Compound  Symmetry  System  Method  Remark  Result  experimental value
MgCu2  I4/mmm, #139  ε_[100] = -3%, uniaxial  DFT-PBE  doubtful  E_strain -1.707 meV per atom  -
InAlN2  P3m1  -  PET-OMat-S (machine-learned potential)  -  lowest zone-center optical phonon frequency (negative if imaginary) 148.2 cm^-1  -
NiAg  P4/mmm  -  PET-OMat-S (machine-learned potential)  -  lowest zone-center optical phonon frequency (negative if imaginary) 157.7 cm^-1  -
Hf3Co2Si3  Cmcm, #63  -  DFT-PBE  -  mean atomic volume 15 Å³/atom  -
LiAg3Cl4  C2/m, #12  using the LiAg3Br4 cell parameters  DFT-PBE  -  average nearest-neighbor distance ⟨d_NN⟩ 2.854 angstrom; average of the 6 shortest interatomic distances from the Cl site 2.894 angstrom  -
Ti2CuAl  Cmmm, #65  under 2 GPa  DFT-PBEsol  -  mean atomic volume 15 Å³/atom  -
Y3TlZnP4  P-43m  -  SevenNet-0 (machine-learned potential)  -  bulk modulus 43 GPa  -
HfWC2  R-3m, #166  -  SevenNet-l3i5 (machine-learned potential)  -  mean atomic volume 11 Å³/atom  -
NaLaZr2O6  Cm  -  DFT-PBE  -  lowest zone-center optical phonon frequency (negative if imaginary) -60.13 cm^-1  -
NaVO2  C2/m  -0.5% biaxial strain in the (001) plane  DFT-PBEsol  -  magnetic moment per atom 0.0 μ_B/atom  -
ZrTaTi2Si4  Pmm2, #25  -  revTPSS  doubtful  mean atomic volume 15 Å³/atom  -
rocksalt indium phosphide  Fm-3m, #225  -  DFT-r2SCAN  -  volumetric mass density 5.835 g/cm3; average nearest-neighbor distance ⟨d_NN⟩ 2.748 angstrom; length of lattice vector a 5.495 angstrom; d_min(In–any atom) 2.748 angstrom  InP (F-43m): density = 4.74 g/cm³
Ba2Hf2N3H3  P-4m2, #115  -  HSE06@PBE  -  computed VBM–CBM gap 2.4 eV  -
yttrium indium oxide  R32, #155  using the YScO3 cell parameters  DFT-HSE06  -  computed VBM–CBM gap 4.4 eV  unstrained YInO3 (P63cm): band gap = 3.8 eV (powder, diffuse reflectance edge)
bismuth ferrite  R3c, #161  ↑↓↑↓ spin stacking of (0001) planes  DFT-PBE  -  computed direct band gap 0.890 eV  -
CoCu3Al3  R3m, #160  biaxially strained by +1.2% in the (0001) plane  EAM (force field)  doubtful: it relaxed to a cell whose proportions differ from the given one's by over 8%  E_strain 1.943 meV per atom; direction-averaged in-plane stress σ_ip (positive for tension) 1.857 GPa  -
ilmenite-type manganese titanate  -  biaxially strained by -1.5% in the (0001) plane  DFT-PBE  -  largest on-site spin moment 3.805 Bohr magnetons  unstrained MnTiO3 (R-3): ordered moment = 4.6 μB (for Mn, neutron diffraction)
ordered Sc0.8Al0.2N  R-3m, #166  -  DFT-PBE  -  mean atomic volume 11 Å³/atom  -
NaCuSe  P4/nmm  +1.2% uniaxial strain along [110]  RPBE  -  E_strain 0.301 meV per atom; uniaxial stress (tension positive) 0.389 GPa  -
GeHf2O6  C2  -  MACE-MPA-0+D3(BJ) (machine-learned potential)  -  G_Hill 10.11 GPa; Young's modulus E in the Hill approximation 24.78 GPa; Poisson's ratio (Voigt–Reuss–Hill average) 0.226; longitudinal sound velocity v_l (polycrystalline) 2.384 km/s; shear sound speed (polycrystalline) 1.419 km/s; θ_D from elastic constants 174.3 K  -
rocksalt titanium carbide  -  -  DFT-PBE  -  density of states within about 0.2 eV of the Fermi energy 0.151 states/eV per atom; mean Fermi speed 5.674 10⁵ m/s; ħω_p (directional average) 3.582 eV; ρ_0λ averaged over transport directions 23.53 10⁻¹⁶ Ω m²  -
ordered VSn0.5Ge0.5  Pmmm, #47  -  DFT-PBEsol  -  density of states within about 0.2 eV of the Fermi energy 0.826 states/eV per atom; mean Fermi speed 3.541 10⁵ m/s  -
MgTaInC  P-6m2, #187  -  DFT-r2SCAN  -  E_form -0.2 eV per atom  -
BaCdBiF  P4/nmm, #129  -  PET-MAD-S 1.6 (machine-learned potential)  -  G_Hill 17.01 GPa; Young's modulus E in the Hill approximation 43.99 GPa; single-crystal elastic constant C11 78.08 GPa; single-crystal elastic constant C12 13.92 GPa; single-crystal elastic constant C13 28.75 GPa; single-crystal elastic constant C33 35.85 GPa  -
ScCu2GaO4  P-3m1, #164  ε_[0001] = +1.6%, uniaxial  DFT-PBEsol  -  mean ε_trans -0.553 %  -
CoNi3  Cmmm, #65  biaxially strained by +2% in the (001) plane  MACE-MPA-0 (machine-learned potential)  -  E_strain 11.12 meV per atom; direction-averaged in-plane stress σ_ip (positive for tension) 7.895 GPa  -
t-zirconia  -  biaxially strained by +2.4% in the (001) plane  optB88-vdW  -  mean atomic volume 12 Å³/atom  unstrained ZrO2 (P42/nmc): volume = 11.13 Å³/atom (diffraction)
TiTaCo2Si2  Pmn21, #31  ε_[001] = +1%, uniaxial  DFT-PBEsol  -  longest Ti–neighbour distance in the first coordination sphere 2.864 angstrom; mean ε_trans -0.301 %  -
O3-sodium chromite  -  using the NaMoO2 cell parameters  DFT-r2SCAN  -  magnetic moment per atom 0.8 μ_B/atom  -
Ge2BiSbS5  R3m, #160  -  r2SCAN+rVV10  doubtful: the result may have an error that comes from the set-up or the analysis  average S-site bond length (first coordination sphere) 2.762 angstrom  -
LaYSc2O6  P4/mmm, #123  -  DFT-r2SCAN  -  computed VBM–CBM gap 3.0 eV  -
MgScAgTl  F-43m, #216  -  DFT-PBEsol  -  lowest zone-center optical phonon frequency (negative if imaginary) 88.31 cm^-1  -